| Formula | Symmetry | Case | lab value | Method | Remark | Largest atomic spin magnetic moment [μB] |
|---|---|---|---|---|---|---|
| hexagonal cesium vanadium bromide (CsVBr3) | #194 | - | ordered moment 1.87 μB (CsNiCl3 type, for V, neutron diffraction) | r2SCAN meta-GGA | not the ground state | 2.576 |
| Sr2ZrRuO6 | I4/m | -4.5% biaxial strain in the (001) plane, other dimensions held | - | HSE06 hybrid DFT | doubtful: the run may have ended in a false, metastable or unconverged electronic or spin state | 1.497 |
| monoclinic potassium manganese oxide (K4Mn2O5) | #14 | - | - | PBE+U | - | 3.980 |
| orthorhombic Lu2YFe intermetallic | #62 | - | - | DFT (PBE) | - | 0.000 |
| orthorhombic zirconium vanadium oxide (Zr11VO24) | #25 | biaxial ε_∥ = +3%, (001) plane | - | r2SCAN meta-GGA | - | 0.764 |
| rhombohedral lanthanum cobalt nickel oxide (La2CoNiO6) | #148 | - | - | r2SCAN meta-GGA | - | 1.500 |
| trigonal cesium iron molybdenum oxide (CsFeMo2O8) | #164 | - | - | SCAN | - | 4.160 |
| rhombohedral BaNi2P2O8 | #148 | +1.5% biaxial strain in (10-10), no Poisson relaxation | unstrained BaNi2P2O8 (R-3): ordered moment 2 μB (for Ni, 4.2 K, neutron diffraction) | vdW-DF-cx | - | 1.550 |